Calculated properties

Pb4Hg3S6Se (R3m) (1 GPa) was studied in PET-OMat-S (machine-learned potential) (remark: without LO-TO splitting), where its highest-frequency Γ mode without LO–TO splitting equals 259 cm⁻¹. Within DFT (r2SCAN), Ta3Nb3As3Sb2P (C2) (remark: without LO-TO splitting) is found to have a highest-frequency Γ mode without LO–TO splitting of 347 cm⁻¹. Within MACE-MPA-0 (machine-learned potential), Cd6Te5Se (Cm) (remark: without LO-TO splitting) is found to have a highest-frequency Γ mode without LO–TO splitting of 160 cm⁻¹. 4H hexagonal elemental silver (uniaxial strain ε = -2.4% along [11-20]) was studied in DFT-PBEsol (remark: without LO-TO splitting), where its highest-frequency Γ mode without LO–TO splitting equals 179 cm⁻¹. HfFeNiSi2 (I-4m2) (-2.4% uniaxial strain along [001], other dimensions held) was studied in hybrid DFT (HSE06) (remark: without LO-TO splitting), where its highest-frequency Γ mode without LO–TO splitting equals 575 cm⁻¹. XA-type Fe2CoSi was studied in DFT (r2SCAN) (remark: without LO-TO splitting), where its highest-frequency Γ mode without LO–TO splitting equals 344 cm⁻¹. Ga2Se2S (Cm) (-3% isotropic strain within the (100) plane) was studied in PET-OMAD-S+D3(BJ) (machine-learned potential) (remark: without LO-TO splitting), where its highest-frequency Γ mode without LO–TO splitting equals 358 cm⁻¹. ScAgZnAl (F-43m) (with the lattice vectors of ScCuZnAl) was studied in hybrid DFT (HSE06) (remark: without LO-TO splitting), where its highest-frequency Γ mode without LO–TO splitting equals 283 cm⁻¹. rubidium tellurite (P321) (with the lattice vectors of Cs2TeO3) was studied in r2SCAN+D3(BJ) (remark: without LO-TO splitting), where its highest-frequency Γ mode without LO–TO splitting equals 752 cm⁻¹. Experimentally, unstrained CaWO4 (scheelite, I41/a) has a highest zone-centre phonon of 912 cm⁻¹ (single crystal, Raman, Ag mode). tetragonal calcium tungsten oxide (uniaxial strain ε = +1.5% along [001]) was studied in hybrid DFT (HSE06) (remark: without LO-TO splitting), where its highest-frequency Γ mode without LO–TO splitting equals 948 cm⁻¹. AgCaCoH6 (F-43m) was studied in PET-OMat-S+D3(BJ) (machine-learned potential) (remark: without LO-TO splitting), where its highest-frequency Γ mode without LO–TO splitting equals 1836 cm⁻¹. KrH2 (P42/mnm) was studied in r2SCAN+rVV10 (remark: without LO-TO splitting), where its highest-frequency Γ mode without LO–TO splitting equals 4425 cm⁻¹. ZnMoN2 (P63/mmc) (+0.75% isotropic strain within the (10-10) plane) was studied in DFT (r2SCAN) (remark: without LO-TO splitting), where its highest-frequency Γ mode without LO–TO splitting equals 729 cm⁻¹. In the lab, unstrained AgGaSe2 (I-42d) shows a highest zone-centre phonon of 252 cm⁻¹ (by infrared spectroscopy). chalcopyrite silver gallium diselenide (uniaxial strain ε = +2.4% along [110]) was studied in DFT (r2SCAN) (remark: without LO-TO splitting), where its highest-frequency Γ mode without LO–TO splitting equals 242 cm⁻¹. LiBa2NS (P4/mmm) was studied in DFT-PBEsol (remark: without LO-TO splitting), where its highest-frequency Γ mode without LO–TO splitting equals 544 cm⁻¹. Cu2ZrP2 (P-3m1) (with the lattice vectors of Cu2ZrAs2) was studied in HSE12 (remark: without LO-TO splitting), where its highest-frequency Γ mode without LO–TO splitting equals 295 cm⁻¹.